formula & symmetry & system & expt. & functional & remark & result \\
\hline
Ag2ZnGeS4 & Pc & - & - & HISS & - & volume per atom 21.6 A^3/atom \\
Lu3InS6 & R3 & - & - & DFT-r2SCAN & - & min. optical phonon freq. at Γ (imag. as negative) 69.26 1/cm; average high-frequency dielectric constant 6.271; n$_∞$ (orientational average) 2.504; birefringence Δn (n$_e$ − n$_o$) -0.017 \\
tetragonal Rb$_2$Sc$_2$F$_4$Br$_3$Cl & I4mm, #107 & -3% (001) biaxial strain & - & GLLB-SC & - & calculated direct band gap 6.429 eV \\
rhombohedral ordered Sn$_{0.2}$Ge$_{0.8}$ & R3m, #160 & - & - & GFN1-xTB (tight binding) & without LO-TO splitting & top zone-centre optical mode 247 1/cm \\
Li3Ga & Fm-3m & -3.6% biaxial strain in the (110) plane & - & DFT-PBEsol & - & density of electronic states g(E) within roughly 0.2 eV on either side of the Fermi level 0.376 states/eV per atom; Fermi-surface average of v$_F$ 8.293 10⁵ m/s; E$_{strained}$ − E$_{unstrained}$ 9.454 meV/atom; mean in-plane stress (negative in compression) -2.978 GPa \\
tetragonal LaGe$_2$NbO$_8$ & I$\bar{4}$m2, #119 & - & - & PET-OMat-S (machine-learned potential) & - & min. optical phonon freq. at Γ (imag. as negative) 71.35 1/cm; average κ$_L$ at 300 K 3.663 W/mK; κ$_{lat}$ ⊥ c at 300 K 3.284 W/mK; c-axis phonon thermal conductivity κ$_{ph}$ at T = 300 K 4.422 W/mK; orientation-averaged phonon thermal conductivity at 300 K for isotopically pure material 3.671 W/mK \\
tetragonal RbKLi$_2$Se$_2$ & P4mm, #99 & - & - & r²SCAN+D3(BJ) & without LO-TO splitting & top zone-centre optical mode 373 1/cm \\
tetragonal LuScAs$_2$O$_8$ & I$\bar{4}$m2, #119 & shear strain of +1.5% between the [001] and [100] directions & - & DFT-PBEsol & - & ε$_s$ 12.2 \\
tetragonal AgLi$_2$AsS$_4$ & I$\bar{4}$2m, #121 & - & - & PET-OMAD-S (machine-learned potential) & - & C$_{44}$ 14.15 GPa; VRH Poisson's ratio 0.360; longitudinal wave velocity of the polycrystalline aggregate 4.128 km s⁻¹; v$_t$ (polycrystal) 1.933 km s⁻¹; elastic Debye temperature θ$_D$ 237.4 K \\
monoclinic Ta$_2$CrMn$_2$Fe & C2/m, #12 & - & - & DFT-PBEsol & - & incompressibility 251 GPa \\
antifluorite K$_2$Te & - & +4.5% axial strain along [001] at fixed cross-section & - & r²SCAN-L & - & E$_{strained}$ − E$_{unstrained}$ 6.635 meV/atom; uniaxial normal stress (compression negative) 1.060 GPa \\
orthorhombic Ca$_2$Pd$_2$Sn & Immm, #71 & - & - & WC & - & density of electronic states g(E) within roughly 0.2 eV on either side of the Fermi level 0.512 states/eV per atom \\
orthorhombic ordered In$_{0.25}$Al$_{0.75}$Sb & Pmm2, #25 & uniaxially strained by +1.6% along [100] & - & DFT-r2SCAN & without LO-TO splitting & top zone-centre optical mode 326 1/cm \\
orthorhombic AuS$_2$Cl & C222$_1$, #20 & - & - & r²SCAN+D3(BJ) & - & unit cell dimension a 8.264 Å; b-axis lattice constant 11.05 Å; unit cell dimension c 4.266 Å; theoretical density 5.056 g/cm³; average nearest-neighbour interatomic distance 2.170 Å; average distance between Au and its 4 nearest neighbours 2.411 Å \\
monoclinic Ag$_5$BiF$_8$ & C2/m, #12 & - & - & PET-MAD-S 1.6 (machine-learned potential) & - & volume per atom 16.2 A^3/atom \\
tetragonal Co$_2$NiAl & P4/mmm, #123 & under 12 GPa & - & DFT-HSE06 & - & calculated bandgap 0.00 eV \\
B19 MoIr & Pmma & +1% biaxial strain in the (001) plane & - & DFT-HSE06 & - & density of electronic states g(E) within roughly 0.2 eV on either side of the Fermi level 0.522 states/eV per atom; Fermi-surface average of v$_F$ 6.708 10⁵ m/s; E$_{strained}$ − E$_{unstrained}$ 6.588 meV/atom; mean in-plane stress (negative in compression) 7.171 GPa \\
Nb2GaC MAX phase & P63/mmc & - & - & MACE-MPA-0 (machine-learned potential) & - & min. optical phonon freq. at Γ (imag. as negative) 79.14 1/cm \\
hexagonal Zr$_4$GaSiC$_2$ & P$\bar{6}$m2, #187 & - & - & HSE03 & - & volume per atom 16.5 A^3/atom \\
wurtzite CdS & P63mc & +0.75% shear strain between [0001] and [1-100] & - & DFT-PBEsol & - & E$_{strained}$ − E$_{unstrained}$ 0.068 meV/atom; shearing stress 0.113 GPa \\
tetragonal SrAuCuSi$_2$ & I$\bar{4}$m2, #119 & - & - & HSE12s+SOC & - & density of electronic states g(E) within roughly 0.2 eV on either side of the Fermi level 0.268 states/eV per atom \\
rhombohedral Mg$_2$NBr & R$\bar{3}$m, #166 & - & - & DFT (LDA) & - & C$_{13}$ 28.76 GPa; C$_{33}$ 161.2 GPa; C$_{44}$ 32.70 GPa; VRH Poisson's ratio 0.235; longitudinal wave velocity of the polycrystalline aggregate 6.405 km s⁻¹; v$_t$ (polycrystal) 3.772 km s⁻¹ \\
orthorhombic Ta$_2$O$_5$ & Cmmm, #65 & under 3 GPa & - & DFT-PBEsol & - & distance from O to its farthest first-shell neighbor 2.186 Å; volumetric strain -1.264 % \\
monoclinic Ba$_2$In$_2$O$_5$ & P2$_1$/c, #14 & - & Ba2In2O5 (Ima2): optical gap = 2.94 eV (at an unstated temperature, by diffuse reflectance spectroscopy, on a polycrystal) & DSH & - & calculated direct band gap 5.369 eV \\